Simulation summary

## Hf3Ti4N7 [No. 160]
r2SCAN+SOC results
remark: doubtful: it includes the strain energy of another functional's geometry
heat of formation: -1.9 eV atom⁻¹

## HfZrO4 [I41md]
HSE06 results
heat of formation: -3.6 eV atom⁻¹

## VW3Ir4 [Imm2]
HSE06 results
heat of formation: -0.3 eV atom⁻¹

## Ta2Cr2MoFe [No. 12]
SevenNet-0 (machine-learned potential) results
heat of formation: -0.2 eV atom⁻¹

## V5Co [No. 65]
PET-OMat-S (machine-learned potential) results
heat of formation: -0.1 eV atom⁻¹

## Bi5SbS4Te5 [No. 156]
PET-OMat-S+D3(BJ) (machine-learned potential) results
heat of formation: -0.3 eV atom⁻¹

## NaTaN2 [No. 122]
PET-OMAD-S (machine-learned potential) results
heat of formation: -1.0 eV atom⁻¹

## ordered Cd0.5Zn0.5O [No. 33]
optPBE-vdW results
remark: doubtful: it includes the strain energy of another functional's geometry
heat of formation: -1.4 eV atom⁻¹

## Al2Ga6TeS5Se2 [No. 8]
r2SCAN+D3(BJ) results
remark: doubtful: it includes the strain energy of another functional's geometry
heat of formation: -0.7 eV atom⁻¹

## Ag2Au3Sn [C2]
r2SCAN results
heat of formation: 0.0 eV atom⁻¹

## CoNiAu2Sn8 [I4/mmm]
MACE-MPA-0 (machine-learned potential) results
heat of formation: -0.1 eV atom⁻¹

## Sr2Sc2CuAgTe6 [Amm2]
PBEsol results
heat of formation: -1.1 eV atom⁻¹

## In3Al2P4Sb [No. 160]
PET-OMAD-S (machine-learned potential) results
heat of formation: -0.2 eV atom⁻¹

## Mg4Bi3 [No. 220]
HSE06 results
heat of formation: -0.2 eV atom⁻¹

## TaNbS5 [C2]
r2SCAN results
heat of formation: -0.9 eV atom⁻¹

## Hf3Ta4TiSi4 [No. 38]
BEEF-vdW results
heat of formation: -0.6 eV atom⁻¹

## heazlewoodite (nickel subsulphide)
LDA results
remark: doubtful: it includes the strain energy of another functional's geometry
heat of formation: -0.5 eV atom⁻¹
observed: formation enthalpy -216 kJ/mol, or -0.4477 eV/atom (298.15 K, high-temperature oxide-melt solution calorimetry)

## RhMn3Te8 [No. 166], 2D sheet, 1-layer slab
LDA results
remark: doubtful: it includes the strain energy of another functional's geometry
heat of formation: 0.0 eV atom⁻¹

## GaAl4PAs4 [No. 44]
HSE06 results
heat of formation: -0.6 eV atom⁻¹

## HfSTe [No. 156]
r2SCAN results
remark: doubtful: it includes the strain energy of another functional's geometry
heat of formation: -1.4 eV atom⁻¹

## TaGaOCl4 [C2]
r2SCAN+rVV10 results
heat of formation: -1.7 eV atom⁻¹

## ordered ZnS0.25Te0.75 [No. 215]
PET-OMat-S (machine-learned potential) results
heat of formation: -0.5 eV atom⁻¹

## CdBiSb [No. 156]
HSE06 results
remark: doubtful: it includes the strain energy of another functional's geometry
heat of formation: 0.1 eV atom⁻¹

## SrMgH4 [No. 36]
r2SCAN results
heat of formation: -0.5 eV atom⁻¹